Simulation summary

PBEsol+D3 gives silver hexafluorosilicate (space group Fm-3m) a V/N of 12.0 Å^3/atom.
PBEsol predicts that wolframite-type scandium niobate (space group P2/c) (remark: doubtful) has a hole effective mass (harmonic mean over directions) of 2.547 m_e.
r2SCAN gives Cu₃TeS₃Cl (space group R3m) ((11-20) in-plane biaxial strain of +1%) (remark: doubtful) a hole effective mass (harmonic mean over directions) of 0.971 m_e.
As measured, CdAs2O6 (P-31m) has a volume of 10.91 Å³/atom (293 K, diffraction). RPBE gives cadmium metaarsenate (space group P-31m) a V/N of 12.2 Å^3/atom.
SevenNet-l3i5 (machine-learned potential) predicts that titanium carbide (space group Fm-3m) (fixed HfC cell) (remark: without LO-TO splitting) has a highest optical phonon frequency at Γ of 249 1/cm.
Experimentally, unstrained ZnS (sphalerite, F-43m) has a band gap of 3.6 eV (at Γ). LDA predicts that 10H-ZnS (space group P63mc) (-0.5% uniaxial strain along [11-20]) has a computed band-gap energy of 1.87 eV.
Experimentally, Sb2Te3 (R-3m) has a highest zone-centre phonon of 165 cm⁻¹ (rhombohedral, Raman spectroscopy). LDA gives antimony(III) telluride (space group R-3m) (remark: without LO-TO splitting) a highest optical phonon frequency at Γ of 167 1/cm.
PET-OMat-S (machine-learned potential) gives CaNi₂ (space group Fd-3m) (fixed CaPd₂ cell) an isotropic shear modulus μ (Hill approximation) of 21.06 GPa, a modulus of elasticity (Hill average) of 44.20 GPa, a stiffness matrix element C11 of 41.33 GPa, a stiffness matrix element C12 of 3.86 GPa, a stiffness matrix element C44 of 22.77 GPa and a ν_VRH of 0.049.
PBEsol predicts that Mg₃PSb (space group P3m1) (pressure: 4 GPa) has a computed smallest valence-to-conduction band gap at the same k-point of 0.825 eV.
PBE gives SmCo2Sn2 (space group P4/nmm) a ΔE_f of -0.30 eV/atom.
PBEsol predicts that ScInN₂ (space group R-3m) has a V/N of 11.9 Å^3/atom.
PBEsol gives barium monogermanide (space group Cmcm) (+2% axial strain in the [001] direction) a maximum first-shell bond length around germanium of 2.650 Å and an average strain perpendicular to the loading direction of -0.414 %.
Measurements on ZnTe (zinc blende, F-43m) find a highest zone-centre phonon of 177 cm⁻¹ (single crystal, 300 K, off-resonance Raman). MACE-MPA-0+D3(BJ) (machine-learned potential) gives wurtzite zinc telluride (space group P6₃mc) (remark: without LO-TO splitting) a highest optical phonon frequency at Γ of 180 1/cm.
PET-OMat-S (machine-learned potential) gives Ga₆Al₂N₇P (space group Cm) an isotropic shear modulus μ (Hill approximation) of 86.77 GPa and a modulus of elasticity (Hill average) of 217.9 GPa.
PBE gives Si₃CGe₂ (space group P3m1) a ΔE_f of 0.33 eV/atom.
rev-vdW-DF2 predicts that PbSiBi₂ (space group R3m) (fixed PbSiSb₂ cell) has a nearest-neighbor distance averaged over all atoms of 2.812 Å and an average distance from the Bi site to its first coordination shell of 2.718 Å.
LAK predicts that TiW₂NbC₄ (space group Pmm2) (pressure: 15 GPa) has a mean density of states in a window of roughly ±0.2 eV centred on E_F of 0.507 states/eV per atom.
PBE predicts that rock-salt mercury(II) oxide has a ΔE relative to the ZB phase of 46.61 meV atom⁻¹.
HSE06@PBE predicts that K₂PbSnCl₆ (space group P4/mmm) has a computed band-gap energy of 1.75 eV.
optB86b-vdW predicts that LaScTiBiO₆ (space group Pm) (remark: doubtful) has a mean density of states in a window of roughly ±0.2 eV centred on E_F of 0.041 states/eV per atom.
PBE gives BiSc₂AlO₆ (space group R3) (fixed BiFe₂AlO₆ cell) a hole effective mass (harmonic mean over directions) of 3.164 m_e.
PBEsol predicts that Pt₃NiSi₄ (space group Cmc2₁) (-3% (001) biaxial strain, out-of-plane dimension fixed) has a mean density of states in a window of roughly ±0.4 eV centred on E_F of 0.244 states/eV per atom and an average in-plane normal stress (+ tensile, − compressive) of -15.93 GPa.
HSE06@PBE predicts that Al₂GaBAs₄ (space group P-42m) ((001) in-plane biaxial strain of +1.2%) has a computed smallest valence-to-conduction band gap at the same k-point of 1.476 eV.
PBE+D3(BJ) predicts that VPtTe₄ (space group P2/m) (-1.5% axial strain in the [001] direction) has a total magnetic moment per atom of 0.27 Bohr magnetons per atom.